Computed values

Compound, Symmetry, System, Functional, Result, measured
Y3Ru2Au, "P4/mmm, No. 123", -, WC, average DOS within approximately ±0.4 eV of the Fermi level 0.527 states/eV per atom, -
CoRhPt4Al6, "I4/mmm, No. 139", -, HISS, average DOS within approximately ±0.4 eV of the Fermi level 0.221 states/eV per atom, -
Hf2TaV3N6, R32, -, r2SCAN-L, average DOS within approximately ±0.4 eV of the Fermi level 0.443 states/eV per atom, -
CdIr3, "Imm2, No. 44", -, LDA, average DOS within approximately ±0.4 eV of the Fermi level 0.750 states/eV per atom, -
LaGe5, "Immm, No. 71", -, PBEsol, average DOS within approximately ±0.4 eV of the Fermi level 0.418 states/eV per atom, -
ordered La3N2Se0.5S0.5, "C2/m, No. 12", -, r2SCAN, average DOS within approximately ±0.4 eV of the Fermi level 0.251 states/eV per atom, -
Ba2Sr2ZnAu, P-4m2, -, r2SCAN+D4+SOC, average DOS within approximately ±0.4 eV of the Fermi level 1.115 states/eV per atom, -
HfV2Rh9, "P-3m1, No. 164", -, r2SCAN+SOC, average DOS within approximately ±0.4 eV of the Fermi level 0.676 states/eV per atom; excess enthalpy over a mechanical mixture of Pm-3m VRh3 and Pm-3m HfRh3 8.172 meV atom⁻¹, -
LaIrIn2, "Cmcm, No. 63", -, optB88-vdW, average DOS within approximately ±0.4 eV of the Fermi level 0.552 states/eV per atom, -
HfTaPt10, "C2/m, No. 12", -, HSE12s, average DOS within approximately ±0.4 eV of the Fermi level 0.560 states/eV per atom, -
Sc3In2Ga, "P4/mmm, No. 123", -, revTPSS, average DOS within approximately ±0.4 eV of the Fermi level 0.832 states/eV per atom, -
Zn3CdS4, Pm-3m, -, r2SCAN, average DOS within approximately ±0.4 eV of the Fermi level 0.130 states/eV per atom; maximum zone-centre vibrational frequency of the computational cell 315.3 cm⁻¹, -
Zn3IrSn8, Pm-3m, -, HSE06, average DOS within approximately ±0.4 eV of the Fermi level 0.461 states/eV per atom, -
TiIr3, "R-3m, No. 166", -, LDA, average DOS within approximately ±0.4 eV of the Fermi level 0.685 states/eV per atom, -
CrAu4, "C2/m, No. 12", (001) in-plane biaxial strain of +1.5%, vdW-DF-C09, average DOS within approximately ±0.4 eV of the Fermi level 0.447 states/eV per atom; largest on-site spin moment 3.548 Bohr magnetons, "unstrained CrAu4 (Au4X structure, I4/m): ordered moment 3.2 μB (for Cr, literature magnetic measurement)"
rock-salt InSb, Fm-3m, -, HSE06, average DOS within approximately ±0.4 eV of the Fermi level 0.519 states/eV per atom, -